Simulation summary

compound & symmetry & system & experiment & functional & remark & result \\
\hline
InAlGa2PAs3 & No. 6 & - & - & PBEsol & - & mean separation ⟨d⟩ between gallium and its 4 closest neighbors 2.444 angstrom; mean separation ⟨d⟩ between aluminum and its 4 closest neighbors 2.431 angstrom \\
Ge3Si7 & No. 1 & neutral interstitial hydrogen atom, Ge-rich limit, 30-atom supercell & - & PET-OMAD-S (machine-learned potential) & - & ΔE_f 1.24 eV \\
CSi5 & C2/m & - & - & GFN1-xTB (tight binding) & - & density of states within about 0.4 eV of the Fermi energy 0.185 states/eV per atom \\
LiCuBr2 & Pmn21 & - & - & PBEsol & - & computed minimum direct band gap 1.408 eV \\
In2PAs & No. 160 & - & - & HSE06 & - & computed minimum direct band gap 0.586 eV \\
GeSi11 & No. 8 & neutral vacancy on the silicon sublattice (site 11 of 11), Ge-rich limit, 36-atom supercell & - & PET-OMat-S (machine-learned potential) & - & ΔE_f 3.58 eV \\
LaAlSi & I41md & neutral La-on-Al antisite, 30-atom cell, from the pure elements & - & r2SCAN & - & ΔE_f 2.51 eV \\
TiNbCu2 & No. 10 & - & - & PW91 & - & density of states within about 0.2 eV of the Fermi energy 0.821 states/eV per atom \\
delta-TiN(001) slab & - & slab thickness = 4.2 Å & - & rev-vdW-DF2 & - & density of states within about 0.2 eV of the Fermi energy 0.552 states/eV per atom \\
Sr2N & No. 166 & - & - & PBEsol & - & heat of formation -0.65 eV atom⁻¹ \\
ThCr2Si2-type BaPd2As2 & I4/mmm & Cs substituting for Ba, 1 in 5 & - & PBEsol & - & density of states within about 0.4 eV of the Fermi energy 0.568 states/eV per atom \\
cubic diamond (C) & - & - & band gap = 5.45 eV (diamond, 298 K) & HSE06@PBE & - & computed band-gap energy 5.29 eV \\
TaTe4 & P4/mcc & (110) surface, 13.8 Å film & - & PBEsol & - & average nearest-neighbor distance 2.828 angstrom; film thickness t from the outermost nuclear positions 13.18 angstrom; minimum nearest-neighbour distance 2.758 angstrom \\
cubic AlAs(110) slab & - & slab thickness = 6.0 Å & - & MACE-MPA-0 (machine-learned potential) & - & surface formation energy 0.65 J m-2 \\
Nb2WMo2(101) slab & No. 139 & slab thickness = 6.3 Å & - & MACE-MPA-0 (machine-learned potential) & - & surface formation energy 2.90 J m-2 \\
Tl3SbS3 & No. 160 & neutral vacancy on the antimony sublattice, 28-atom host supercell, chemical potentials taken from the elemental phases & - & r²SCAN+SOC & doubtful: it includes the strain energy of another functional's geometry & ΔE_f 3.50 eV \\
θ-Al2O3(110) slab & - & slab thickness = 5.7 Å & - & PBE+D3(BJ) & - & ionisation energy 7.25 eV \\
SnPtSe4 & No. 10 & ultrathin sheet, 1 ML & - & r²SCAN+SOC & - & conduction band minimum below the vacuum level 4.77 eV \\
rhombohedral BiI3 & R-3 & sheet, 3 layers & BiI3 (R-3): ionisation energy = 6.3 eV (film, ultraviolet photoelectron spectroscopy) & PBEsol+D3(BJ) & - & ionisation energy 6.39 eV \\
CoNiAl2 & No. 123 & - & - & LDA & - & density of states within about 0.4 eV of the Fermi energy 0.575 states/eV per atom; largest on-site spin moment 0.000 μB \\
WTeO6 & R-3 & V substituting for Te, under +1% of biaxial strain in the (0001) plane (on the ordered crystal's own axes), 1 in 4 & - & PBE & doubtful & net spin magnetization integrated over the cell 0.431 μB; largest on-site spin moment 0.088 μB \\
HfSnSi2O8 & P1 & - & - & PBE & - & computed band-gap energy 3.33 eV \\
ZrV2N3(10-10) slab & No. 164 & slab thickness = 7.8 Å & - & PET-MAD-S 1.6 (machine-learned potential) & - & surface formation energy 2.18 J m-2 \\
Mg2CdZnO4 & P4/mmm & N substituting for O (next to 2 Cd and 4 Mg), 1 in 16 & - & PBEsol & doubtful & net spin magnetization integrated over the cell 0.292 μB; largest on-site spin moment 0.090 μB \\
GaAlAsP & Cm & (010) surface, 11.8 Å film & - & SevenNet-0 (machine-learned potential) & - & surface formation energy 0.67 J m-2 \\
TiAu2 & No. 139 & - & - & PBEsol & - & density of states within about 0.4 eV of the Fermi energy 0.642 states/eV per atom; degree of spin polarisation around E_F 21.27 %; largest on-site spin moment 0.227 μB \\
B1 SrTe(110) slab & - & slab thickness = 4.7 Å & SrTe (Fm-3m): electron affinity = 2.4 eV (temperature dependence of conductivity and thermionic emission) & PW91 & - & conduction band minimum below the vacuum level 2.37 eV \\
Mg2ZnO3 & P-3m1 & Cu substituting for Mg (site 3 of 3), 1 in 16 & - & PBEsol & - & net spin magnetization integrated over the cell 1 μB; largest on-site spin moment 0.568 μB \\
Ni2B & No. 140 & neutral interstitial hydrogen atom, B-rich limit, 24-atom supercell & - & PW91 & doubtful: it includes the strain energy of another functional's geometry & ΔE_f 0.32 eV \\
HfC & No. 139 & neutral vacancy on the hafnium sublattice, +0.5% biaxial (001) strain, 32-atom supercell, Hf-rich conditions & - & vdW-DF-cx & doubtful: it includes the strain energy of another functional's geometry & ΔE_f 9.47 eV \\
tetragonal Zn2TiO4 & - & gold-on-zinc substitution (6-fold site), substitution level 1/8 & - & r²SCAN+rVV10 & - & net spin magnetization integrated over the cell 1 μB; largest on-site spin moment 0.499 μB \\
SnSSe & No. 164 & ultrathin sheet, 1 ML & - & HSE06@PBE & - & computed minimum direct band gap 2.097 eV \\